## trigonal ThCu2Sb2 [P-3m1, no. 164], +2.25% isotropic strain within the (0001) plane
DFT-PBEsol results
density of states within about 0.2 eV of the Fermi level: 0.195 states/eV per atom
energy relative to the unstrained cell: 12.86 meV/atom
mean in-plane stress, positive in tension: 3.888 GPa

## tetragonal Fe4IrGa5 [P4/mmm, no. 123]
rSCAN results
density of states within about 0.2 eV of the Fermi level: 0.793 states/eV per atom
spin polarisation near the Fermi level: -59.51 %
largest spin moment on one atom: 2.175 μB

## orthorhombic Sb2TeO6 [Cmce, no. 64]
DFT-HSE06 results
calculated band gap: 1.91 eV

## orthorhombic stannous sulfide (SnS) [Cmcm, no. 63], using the ZnS cell parameters
DFT (LDA) results
calculated band gap: 0.00 eV
expt.: unstrained SnS (Pnma): band gap = 1.01 eV (powder, diffuse reflectance spectroscopy)

## hexagonal SrP [P6_3/mmc, no. 194], optimized from the NiAs prototype
DFT-HSE06 results
calculated band gap: 0.00 eV

## Na9AsTe3 [Pm-3m]
PET-OMat-S (machine-learned potential) results
shear modulus (Hill average): 11.43 GPa
Young's modulus (Hill average): 28.65 GPa
elastic constant C11: 29.19 GPa
elastic constant C12: 14.38 GPa
elastic constant C44: 15.30 GPa
Poisson's ratio (Hill average): 0.253

## orthorhombic Lu4CSeS [Imma, no. 74]
PET-MAD-S 1.6 (machine-learned potential) results
shear modulus (Hill average): 67.08 GPa
Young's modulus (Hill average): 159.5 GPa
Poisson's ratio (Hill average): 0.189
longitudinal speed of sound in a polycrystal: 4.416 km/s
transverse speed of sound in a polycrystal: 2.734 km/s
elastic Debye temperature: 321.5 K

## tetragonal TiGe [P4/mmm, no. 123]
PBEsol+DMFT results
largest lasting moment of a d shell in the paramagnet: 0.124 μB
largest instantaneous moment of a d shell: 1.611 μB
mass enhancement of the quasiparticles: 1.169